According to MACE-MPA-0+D3(BJ) (machine-learned potential), InScZnO4 [R3m] has a shear modulus (Hill average) of 49.05 GPa, a Young's modulus (Hill average) of 131.7 GPa, an elastic constant C11 of 225.1 GPa, an elastic constant C12 of 138.8 GPa, an elastic constant C13 of 83.67 GPa and an elastic constant C33 of 201.8 GPa.
At the PBEsol level, cubic Y₂O₃ [Ia3̄, No. 206] shows a mean electron effective mass of 0.52 electron masses.
According to PBEsol, Hg5Se4Te [I-4m2] (remark: without LO-TO splitting) has a highest zone-center phonon frequency of 164 cm⁻¹.
According to PET-OMat-S (machine-learned potential), SrPt₂As₂ [P4/nmm, No. 129] (-0.8% isotropic strain within the (100) plane) has a volume of 20 Å³ per atom.
At the PET-OMat-S (machine-learned potential) level, RuCu3 [C2/m] (remark: without LO-TO splitting) shows a highest zone-center phonon frequency of 247 cm⁻¹.
According to MACE-MPA-0 (machine-learned potential), ZrC [R3m, No. 160] has a lowest optical phonon at the zone centre (negative if imaginary) of 78.77 cm⁻¹.
According to SevenNet-0 (machine-learned potential), NbSi₂C₃ [P3m1, No. 156] has an elastic constant C44 of 61.89 GPa, a Poisson's ratio (Hill average) of 0.320, a longitudinal speed of sound in a polycrystal of 8.271 km/s, a transverse speed of sound in a polycrystal of 4.254 km/s and an elastic Debye temperature of 625.7 K.
At the r²SCAN level, Si₂GeSn [P4̄m2, No. 115] (-0.5% isotropic strain within the (110) plane) shows a lowest optical phonon at the zone centre (negative if imaginary) of 85.58 cm⁻¹.
At the PET-OMAD-S (machine-learned potential) level, AlInN₂ [Pm, No. 6] (ordered Pm structure with 56% unlike-atom pairs) (remark: doubtful: the cells may differ in a second way, such as a distortion that only some of them made, so their differences needn't come from the stated change) shows a formation energy of -0.5 eV per atom.
At the PET-OMat-S (machine-learned potential) level, Cu₃Te₂ [P4mm, No. 99] (+3% isotropic strain within the (001) plane) shows a volume of 20 Å³ per atom.
At the PBE level, GdNbO₄ [Cmmm, No. 65] shows a net magnetic moment of 1.2 μB per atom.
At the PBE level, HgGaS₂Cl [P2/m, No. 10] (remark: without LO-TO splitting) shows a highest zone-center phonon frequency of 349 cm⁻¹.
According to PET-MAD-S 1.6 (machine-learned potential), Nb3Mo3PtAl [Pmm2] has a shear modulus (Hill average) of 97.37 GPa and a Young's modulus (Hill average) of 248.6 GPa.
According to PBEsol, orthorhombic CaCl2 [Pnnm] (-1% biaxial strain in the (100) plane) has a static dielectric constant of 7. Experiment gives unstrained CaCl2 (deformed rutile, Pnnm) a static permittivity of 10.5.
According to RPBE, cubic BAs [F4̄3m, No. 216] (-2.4% isotropic strain within the (001) plane) has a lowest optical phonon at the zone centre (negative if imaginary) of 685.9 cm⁻¹.
At the PBE level, WTaNbC3 [P3m1] shows a density of states within about 0.2 eV of the Fermi level of 0.390 states/eV per atom.
According to PBE, NaBiF₄ [R3̄m, No. 166] has a volume of 16 Å³ per atom.
At the r²SCAN level, Al [Im-3m] shows a density of states within about 0.2 eV of the Fermi level of 0.389 states/eV per atom and a mean Fermi velocity of 16.64 10⁵ m/s.
According to GW (G₀W₀@PBE), NaNbSe2 [P63/mmc] has a calculated band gap of 0.8 eV.
At the LDA level, YScIn₂N₄ [P1̄, No. 2] (remark: doubtful: it includes the strain energy of another functional's geometry) shows a formation energy of -1.1 eV per atom.
At the WC level, Al₂PAs [P3m1, No. 156] (remark: doubtful) shows a mean electron effective mass of 0.32 electron masses.
According to GW (G₀W₀@PBE), ScAl₃N₄ [P3m1, No. 156] (under an applied pressure of 8 GPa) has a calculated smallest direct gap of 4.464 eV.
According to PBE, a sheet of As₂STe₂ has a mean distance to the nearest neighbour of 2.749 Å, a height between the outermost atoms of 6.716 Å, a lattice constant a of 3.936 Å and a mean distance from the As site to its first shell of neighbours of 2.788 Å.
According to PBE, rock salt CdTe (remark: doubtful) has a volume of 28 Å³ per atom. In experiments on CdTe (F-43m), the volume is 34.01 Å³/atom (diffraction).